formula, space group, case, functional, result, expt.
monoclinic As3PTe6, "Pm, no. 6", -, BEEF-vdW, lowest zone-center optical phonon frequency (negative if imaginary) 36.22 cm^-1, -
monoclinic lead sulfide (Pb6S5), "C2/m, no. 12", +1% biaxial strain in the (001) plane, r2SCAN, lowest zone-center optical phonon frequency (negative if imaginary) -60.65 cm^-1, -
rhombohedral ordered Cd0.5Zn1.5SnO4, "R-3m, no. 166", -, PET-OMAD-S (machine-learned potential), lowest zone-center optical phonon frequency (negative if imaginary) 82.36 cm^-1; average lattice thermal conductivity at room temperature 5.299 W/(m·K); in-plane (⊥ c) lattice thermal conductivity at room temperature 5.080 W/(m·K); lattice contribution to the c-axis thermal conductivity at room temperature 5.739 W/(m·K); orientation-averaged phonon thermal conductivity at room temperature for isotopically pure material 5.367 W/(m·K), -
Ag2AlSn, P4/mmm, -, PBEsol, lowest zone-center optical phonon frequency (negative if imaginary) 54.67 cm^-1, -
Nb3Te2, I4/mmm, "+2% biaxial strain in the (001) plane, other dimensions held", HSE06+D3(BJ), lowest zone-center optical phonon frequency (negative if imaginary) 48.25 cm^-1, -
orthorhombic Ti-Ta-Al compound TiTaAl4, "Amm2, no. 38", -, SevenNet-l3i5 (machine-learned potential), lowest zone-center optical phonon frequency (negative if imaginary) 137.6 cm^-1, -
chalcostibite CuSbS2, "Pnma, no. 62", at 4 GPa, r2SCAN, lowest zone-center optical phonon frequency (negative if imaginary) 30.07 cm^-1; average lattice thermal conductivity at room temperature 4.116 W/(m·K); orientation-averaged phonon thermal conductivity at room temperature for isotopically pure material 4.133 W/(m·K), CuSbS2 (Pnma) at ambient pressure: thermal conductivity 1.5 W/(m K) (300 K)
cubic Ti-Nb-Ta compound TiNbTa4, "F-43m, no. 216", on the lattice of TiNbCr4, r2SCAN, lowest zone-center optical phonon frequency (negative if imaginary) 52.55 cm^-1, -
monoclinic lanthanum yttrium thallium sulfide (LaYTl2S4), "P2/m, no. 10", +0.8% biaxial strain in the (001) plane, r2SCAN, lowest zone-center optical phonon frequency (negative if imaginary) 29.91 cm^-1; average electronic part of the relative permittivity 6.354; polarization-averaged long-wavelength refractive index 2.521, -
monoclinic KSeO2Cl, "P21/m, no. 11", -, PBEsol, lowest zone-center optical phonon frequency (negative if imaginary) 27.43 cm^-1; average electronic part of the relative permittivity 4.003; polarization-averaged long-wavelength refractive index 2.001, -
HfTe2, P63mc, -, rVV10, lowest zone-center optical phonon frequency (negative if imaginary) 16.58 cm^-1, -
tetragonal Ga4CO4, "I-4, no. 82", -, HSE06, lowest zone-center optical phonon frequency (negative if imaginary) 160.6 cm^-1, -